Computed values

When ordered BaZr0.5Ti0.5O3 (P4/mmm, No. 123) ((001) in-plane biaxial strain of +2.4%) is calculated with DFT-PBEsol (remark: doubtful), the hole conductivity effective mass (directional harmonic mean) is 1.234 m₀ and the strain energy is 15.91 meV atom⁻¹.
When VMnCoGa (P-43m, No. 215) is calculated with DFT-PBE, the largest single-site spin moment (m_max) is 0.690 μ_B.
When Zr2GeSiO8 (I-4) (-2.4% uniaxial strain along [001]) is calculated with rigid-ion Morse (force field), the average volume per atom is 10.1 Å³/atom.
When Zr5TiN6 (C2/m, No. 12) is calculated with DFT-PBE, the density of states within about 0.4 eV of the Fermi energy is 0.364 states/eV per atom.
We ran MACE-MPA-0+D3(BJ) (machine-learned potential) on CuNbO3 (R-3, No. 148) and found that its Hill-averaged shear modulus GH is 16.99 GPa, its aggregate Young's modulus Y (VRH) is 48.83 GPa, its ΔE (vs. R-3c phase) is 28.29 meV atom⁻¹ and its Poisson's ratio νH in the Hill approximation is 0.437.
Experimentally, CdGa2S4 (I-4) has a volume of 22.37 Å³/atom (diffraction). When CdGa2S4 (I-4, No. 82) is calculated with PET-MAD-S 1.6 (machine-learned potential), the average volume per atom is 22.8 Å³/atom.
We ran DFT-PBE on NiWNb2Mo4 (P4/mmm, No. 123) ((001) in-plane biaxial strain of +1.5%) and found that its Fermi-level density of states is 1.268 states/eV per atom and its mean in-plane normal stress in the tension-positive convention is 5.013 GPa.
When CaTi2SnS6 (P4/mmm, No. 123) is calculated with DFT-PBE (remark: doubtful), the density of states within about 0.2 eV of the Fermi energy is 0.254 states/eV per atom.
When Pb3Zr2O7 (I4/mmm, No. 139) (at 3 gigapascals) is calculated with DFT-r2SCAN, the a is 4.129 angstrom, the unit-cell edge length c is 20.91 angstrom, the mass per unit volume is 8.534 g cm⁻³, the ⟨dNN⟩ is 2.183 angstrom, the shortest Zr–neighbor distance in the first coordination shell is 2.065 angstrom and the largest Zr–ligand distance in the first coordination shell is 2.115 angstrom.
We ran PBE+D3(BJ) on PdAsSe (Immm, No. 71) (at 20 gigapascals) and found that its calculated E_gap is 0.00 eV.
When SnSb2O4 (R-3m, No. 166) (at 2 gigapascals) is calculated with PBE+D3(BJ), the Fermi-level density of states is 0.180 states/eV per atom.
We ran DFT (LDA) on TiMoCN (P3m1, No. 156) (uniaxially strained by -1% along [0001]) and found that its density of states within about 0.2 eV of the Fermi energy is 0.868 states/eV per atom and its mean Fermi speed is 2.625 10⁵ m/s.
We ran DFT-PBEsol on TiSiC2 (P3m1) (P3m1 order with 38% unlike pairs) and found that its CBM effective mass is 1.11 m₀.
We ran revPBE on double perovskite Ba2LaIrO6 (R-3, No. 148) ((0001) in-plane biaxial strain of -2.4%) and found that its density of states within about 0.2 eV of the Fermi energy is 0.367 states/eV per atom, its spin polarisation of the electronic states near the Fermi level is -89.99 % and its largest single-site spin moment (m_max) is 1.151 μ_B.
When Hf2Zr2C3N (R-3m, No. 166) (+1% biaxial strain in (0001), no Poisson relaxation) is calculated with PET-OMat-S (machine-learned potential), the strain energy is 4.376 meV atom⁻¹ and the mean in-plane normal stress in the tension-positive convention is 5.421 GPa.
When ZrTaSi4 (F222, No. 22) (uniaxially strained by +3% along [001]) is calculated with PET-MAD-S 1.6 (machine-learned potential), the strain energy is 11.17 meV atom⁻¹ and the uniaxial normal stress (compression negative) is 7.630 GPa.
We ran DFT-PBE on ordered IrAuGa1.5Al1.5 (Pm, No. 6) and found that its density of states within about 0.2 eV of the Fermi energy is 0.209 states/eV per atom.
We ran SevenNet-0 (machine-learned potential) on VTaGe2Si2 (C2, No. 5) and found that its K0 is 161 GPa.
We ran PET-OMAD-S (machine-learned potential) on ordered Sn0.375Ge0.375Si0.25 (Pmm2, No. 25) and found that its Hill-averaged shear modulus GH is 26.65 GPa, its aggregate Young's modulus Y (VRH) is 68.96 GPa, its Poisson's ratio νH in the Hill approximation is 0.294, its empirical Vickers hardness estimate is 4.024 GPa, its polycrystalline longitudinal sound velocity is 4.276 km s⁻¹ and its transverse sound velocity vt of the polycrystalline aggregate is 2.310 km s⁻¹.
When C (Fd-3m) is measured, the bulk modulus is 442 GPa (diamond, ultrasonic measurement). We ran DFT-PBEsol on C (Fd-3m, No. 227) and found that its K0 is 451 GPa.
We ran DFT-PBEsol on LuScAl2O6 (P4/mmm, No. 123) (same cell size and shape as LuYAl2O6) and found that its hole conductivity effective mass (directional harmonic mean) is 0.682 m₀.
When In6AlP5As2 (R3m, No. 160) ((0001) in-plane biaxial strain of +1.5%) is calculated with PET-OMat-S (machine-learned potential), the strain energy is 4.439 meV atom⁻¹ and the mean in-plane normal stress in the tension-positive convention is 1.769 GPa.
We ran DFT (LDA) on ordered K0.5Na0.5Fe2As2 (Cmmm, No. 65) (ferromagnetic order) and found that its density of states within about 0.2 eV of the Fermi energy is 0.936 states/eV per atom, its spin polarisation of the electronic states near the Fermi level is -61.36 % and its largest single-site spin moment (m_max) is 0.757 μ_B.
When Ge2ZnO3 (C2/m, No. 12) is calculated with HSE06@PBE, the calculated E_gap is 2.85 eV.